Simulation summary

Formula & Symmetry & System & Method & Remark & Result & lab value \\
\hline
InTaOCl4 & C2 & - & r2SCAN+rVV10 & - & computed band gap 1.67 eV & - \\
Rb2Sr2W3O12 & C2 & - & r2SCAN, of the electrons alone, at long wavelengths & - & refractive index n 1.646; optical birefringence 0.047 & - \\
PtSeS & P3m1 & - & r2SCAN & - & crystal density 7.85 g/cm3; decomposition energy (negative if stable) 13 meV per atom; E$_{coh}$ per atom 4.16 eV per atom & - \\
LiCdVO$_{4}$ & Cmcm & - & TASK & - & computed TASK band gap indirectness (E$_{dir}$ − E$_{g}$) 0.00 eV & - \\
NaCu$_{3}$S$_{8}$ & R$\bar{3}$ & - & r2SCAN & - & ΔE$_{f}$ -0.26 eV per atom & - \\
defect chalcopyrite CdGa$_{2}$Te$_{4}$ & I$\bar{4}$ & - & DD-RSH-CAM with spin-orbit coupling & - & computed band gap 1.90 eV & - \\
Sc2TcAg2 & I4/mmm & - & phonons alone in PBEsol, at 300 K & - & electron mean free path λ (300 K) 6.2 nm & - \\
NaLaTi2O6 & R32 & - & HSE06 & - & computed min. direct gap 3.71 eV & - \\
Hf$_{2}$TiSiO$_{8}$ & I$\bar{4}$m2 & - & r2SCAN+rVV10 & - & ΔE$_{f}$ -3.49 eV per atom & - \\
BaH$_{2}$ & Pnma & - & r2SCAN+rVV10 & - & largest Brillouin scattering figure of merit n⁷p²/ρv 275 10⁻⁹ m² s/kg; dn_avg/dP 17.40 10⁻³ per GPa; largest stress-optical coefficient 6.24 per TPa; maximum M$_{2}$ (longitudinal acoustic mode) 12.65 10⁻¹⁵ s³/kg & - \\
K$_{5}$H(CN$_{2}$)$_{2}$ & P4/ncc & - & r2SCAN & - & crystal density 2.04 g/cm3; decomposition energy (negative if stable) -4 meV per atom; E$_{coh}$ per atom 3.96 eV per atom & - \\
BaGa3Al & I-4m2 & - & r2SCAN & - & ΔE$_{f}$ -0.47 eV per atom & - \\
MgInCl$_{3}$ & Cmcm & - & r2SCAN+rVV10 & - & cell volume per atom 24.0 Å3/atom & - \\
GaGeSe & R-3m & - & r2SCAN+rVV10 & - & crystal density 5.11 g/cm3; E$_{coh}$ per atom 3.71 eV per atom & - \\
Pt$_{5}$SnSi & P4/mmm & - & r2SCAN & - & ρ(300 K) for 8 nm × 8 nm wire from r2SCAN 41.9 micro-ohm cm & - \\
Na$_{2}$PoTe & Cmcm & - & r2SCAN+rVV10 & - & ΔE$_{f}$ -0.69 eV per atom & - \\
SrAgCl & P4/nmm & - & vdW-DF3-opt2 & - & ΔE$_{f}$ -1.38 eV per atom & - \\
RbLaO2 & R-3m & - & r2SCAN & - & crystal density 5.38 g/cm3; decomposition energy (negative if stable) -102 meV per atom; E$_{coh}$ per atom 5.41 eV per atom & - \\
CsAgH2 & I4/mcm & - & r2SCAN+rVV10 & - & computed band gap 1.68 eV & - \\
Mg$_{2}$ZnF$_{6}$ & P321 & temperature: 300 & Boltzmann equation in r2SCAN & - & directionally averaged lattice contribution to the thermal conductivity at 300 K (DFT, r2SCAN) 5.33 W/mK; minimum principal component of κ$_{ph}$(300 K) from the BTE at the r²SCAN level 5.26 W/mK; lattice thermal conductivity anisotropy ratio κ$_{max}$/κ$_{min}$ at 300 K (BTE, r2SCAN) 1.02; mean phonon Γ/ω (r2SCAN, 300 K) 1.8 %; fraction of the phonon thermal conductivity carried by interband tunneling at 300 K (r2SCAN BTE) 17 % & - \\
double perovskite Ba$_{2}$DySbO$_{6}$ & - & - & PBEsol & 4f moments left out & magnetic moment 0.00 μB/atom & - \\
In$_{2}$(BH$_{4}$)Br & R3m & - & r2SCAN & - & dn_avg/dP 79.49 10⁻³ per GPa; largest stress-optical coefficient 164.7 per TPa; maximum M$_{2}$ (longitudinal acoustic mode) 295.8 10⁻¹⁵ s³/kg; largest Brillouin scattering figure of merit n⁷p²/ρv 3781.5 10⁻⁹ m² s/kg & - \\
ZrSnS$_{3}$ & Pnma & - & self-consistent phonons (a learned potential corrected by r2SCAN+rVV10, on DFT's structure as the potential relaxed it when warm) & - & volume at 300 K from SCPH with an r2SCAN-corrected machine-learned potential 24.25 Å3/atom; anharmonicity measure σ at 300 K from SCPH with an r2SCAN+rVV10-corrected potential 0.24 & volume = 23.63 Å³/atom (295 K, diffraction) \\
BeAs & Cmcm & - & r2SCAN & - & cell volume per atom 16.4 Å3/atom & - \\
B2 LuHg & - & - & r2SCAN & - & electrical resistivity due to phonon scattering at 300 K in the direction of highest conductivity, calculated with r²SCAN 20.25 micro-ohm cm; ratio of the largest to the smallest principal resistivity calculated with r2SCAN 1; resistivity due to phonon scattering at 77 K, calculated with Ziman's formula 4.58 micro-ohm cm; r2SCAN phonon-limited TCR at 300 K 0.34 % per K; r2SCAN Drude scattering time τ at 300 K 7.9 fs; r2SCAN plasma frequency 5.53 eV & - \\
CeFeSi$_{2}$ & P2$_{1}$/m & non-spin-polarized & r2SCAN & - & crystal density 6.28 g/cm3; E$_{coh}$ per atom 5.07 eV per atom; electronic DOS g(E$_{F}$) 0.601 per eV per atom & - \\
TlCuZrS$_{3}$ & Cmcm & - & HSE06 & - & ΔE$_{f}$ -1.15 eV per atom & - \\
Al$_{6}$PbSi$_{4}$ & R$\bar{3}$c & - & r2SCAN & - & ΔE$_{f}$ 0.33 eV per atom & - \\
Ba$_{2}$PbTeO$_{6}$ & C2/m & - & a calculation of effective masses (r2SCAN on HSE06's structure, without spin-orbit coupling) & - & minimum eigenvalue of the hole effective-mass tensor 0.69 mₑ; hole effective mass in the heaviest direction 2.45 mₑ; VB1–VB2 splitting at the VBM 1.06 eV; smallest vertical gap to the next band up among states near the conduction band edge 1.98 eV; minimum splitting between the top two valence bands near the VBM 0.97 eV; abs(E$_{c}$↑ − E$_{c}$↓) 0.00 eV & - \\
Na$_{4}$MgCr$_{3}$O$_{12}$ & Cc & - & r2SCAN & - & cell volume per atom 13.0 Å3/atom & - \\
K$_{4}$ZnO$_{2}$S & Cmmm & - & r2SCAN & - & magnetic moment 0.00 μB/atom & - \\
LiScSe$_{2}$ & Fd$\bar{3}$m & - & G0W0 with spin-orbit coupling & - & computed band gap 2.37 eV & - \\